DFT results

Mg2Al2S2Se3 [#164], -3% uniaxial strain along [1-100] by rVV10 -> energy relative to the unstrained cell 5.526 meV/atom, uniaxial stress, positive in tension -2.561 GPa
orthorhombic CuGeO3, -0.5% biaxial strain in the (001) plane by rVV10 (remark: not the ground state; doubtful: the gap is so narrow that the bands may be crossed or inverted) -> calculated band gap 0.08 eV [experiment: unstrained CuGeO3 (orthorhombic chain germanate, Pmma): band gap 3.5 eV (optical absorption)]
lithium niobite (LiNbO2), -1% uniaxial strain along [11-20] by r²SCAN -> calculated smallest direct gap 1.777 eV
Hf2SnS6 [#12] by SevenNet-l3i5+D3(BJ) (machine-learned potential) -> formation energy -1.31 eV per atom
Ga4NP2As [#8], +2.4% biaxial strain in the (001) plane by GFN1-xTB (tight binding) (remark: without LO-TO splitting) -> highest zone-center phonon frequency 364 cm⁻¹
CaGaAlSe2S2 [#4], -0.8% biaxial strain in the (010) plane by r²SCAN (remark: doubtful: two programs disagree under PBEsol) -> lattice constant b 7.679 Å, shortest distance from Ga to its first shell of neighbours 2.271 Å, strain normal to the (010) plane 0.413 %
SrMgGaGe2 [#119] by r²SCAN -> formation energy -0.44 eV per atom
Ti2ZnN MAX phase by TM -> volume 12.9 Å³ per atom
Cd3Hg3Se2Te4 [Cm], +1.2% uniaxial strain along [010] by r²SCAN -> lattice constant a 16.77 Å, lattice constant b 4.603 Å, lattice constant c 10.77 Å, density 6.681 g/cm³, mean distance to the nearest neighbour 2.745 Å, shortest distance from Se to its first shell of neighbours 2.664 Å
ZnSnO3 [#155] by rigid-ion Morse (force field) -> elastic constant C44 74.55 GPa, Poisson's ratio (Hill average) 0.296, longitudinal speed of sound in a polycrystal 6.141 km/s, transverse speed of sound in a polycrystal 3.307 km/s, elastic Debye temperature 492.1 K
TeSe2 [#5], -1.6% uniaxial strain along [010] by rVV10 (remark: doubtful: it relaxed to a cell whose proportions differ from the given one's by over 8%; without LO-TO splitting) -> highest zone-center phonon frequency 165 cm⁻¹
CuAl2AsS2 [#119] by r²SCAN -> volume 19.8 Å³ per atom
YLuTa2O8 [C2] by r²SCAN -> static dielectric constant 19.0
SnHgTeSe [#8] by HSE -> calculated smallest direct gap 1.407 eV, hole mass (harmonic mean over directions) 0.599 m_e
Mg2Sb2O7 [#12] by PBEsol+D3(BJ) (remark: doubtful: it includes the strain energy of another functional's geometry) -> formation energy -1.92 eV per atom
RbAu5 [#191] by r²SCAN -> density of states within about 0.2 eV of the Fermi level 0.214 states/eV per atom, Drude plasma energy (mean over directions) 5.130 eV, Drude plasma energy (in the basal plane) 4.558 eV, Drude plasma energy (along c) 6.115 eV, resistivity times mean free path, ρλ (mean over directions) 19.20 10⁻¹⁶ Ω m², resistivity times mean free path, ρλ (in the basal plane) 23.03 10⁻¹⁶ Ω m²